Calculated properties

With RPBE, we obtain for TiTaNbSi6 (P2, monoclinic) a density of states within about 0.4 eV of the Fermi level of 0.272 states/eV per atom.
Calculations on AlIn3PAs3 (Pm) with MACE-MPA-0 (machine-learned potential) yield a formation energy of -0.30 eV per atom.
With HSE06@PBE, we obtain for CsI3 (cesium triiodide) (Pnma, orthorhombic) (remark: doubtful) a calculated widest gap near the Fermi level of 2.714 eV. In experiments on it, the band gap is 1.79 eV (single crystal).
Calculations on the (100) face of Cs2ZrPAs (Immm, orthorhombic) (7.8 Å film) with GGA-PBE yield a calculated band gap of 0.00 eV.